Computed values

rhombohedral LiEuF3 (R-3c); r²SCAN; maximum local magnetic moment 6.78 μ_B; saturation magnetic polarisation Js 1.43 T; FM stabilisation energy against the most favourable competing order 3 meV per magnetic atom
elpasolite K2NaNiF6; r²SCAN (remark: the magnetic order is undecided); maximum local magnetic moment 0.83 μ_B; saturation magnetic polarisation Js 0.00 T; FM stabilisation energy against the most favourable competing order 0.0 meV per magnetic atom
CsMn4As3 (P4/mmm); r²SCAN; maximum local magnetic moment 3.99 μ_B; saturation magnetic polarisation Js 0.00 T; FM stabilisation energy against the most favourable competing order -386 meV per magnetic atom
tetragonal Li4GdHg4 (I4/mmm); r²SCAN; maximum local magnetic moment 7.36 μ_B; saturation magnetic polarisation Js 0.51 T; magnitude of the spin polarisation P at the Fermi energy 6 %; FM stabilisation energy against the most favourable competing order 2393 meV per magnetic atom
orthorhombic CoFeF7 (Imma); r²SCAN; maximum local magnetic moment 3.91 μ_B; saturation magnetic polarisation Js 0.00 T; FM stabilisation energy against the most favourable competing order -68 meV per magnetic atom
NiWO4 (P2/c); GGA-PBE; maximum local magnetic moment 1.50 μ_B; saturation magnetic polarisation Js 0.00 T; FM stabilisation energy against the most favourable competing order -30 meV per magnetic atom; vs expt.: ordered moment = 2.25 μB (single crystal, for Ni, single-crystal neutron diffraction)
GdMgBC2 (C2/m); r²SCAN; maximum local magnetic moment 6.90 μ_B; saturation magnetic polarisation Js 1.16 T; FM stabilisation energy against the most favourable competing order 0.0 meV per magnetic atom
tetragonal Ni6AlTe2 (I4mm); r²SCAN; maximum local magnetic moment 0.24 μ_B; saturation magnetic polarisation Js 0.00 T; magnitude of the spin polarisation P at the Fermi energy 0.0 %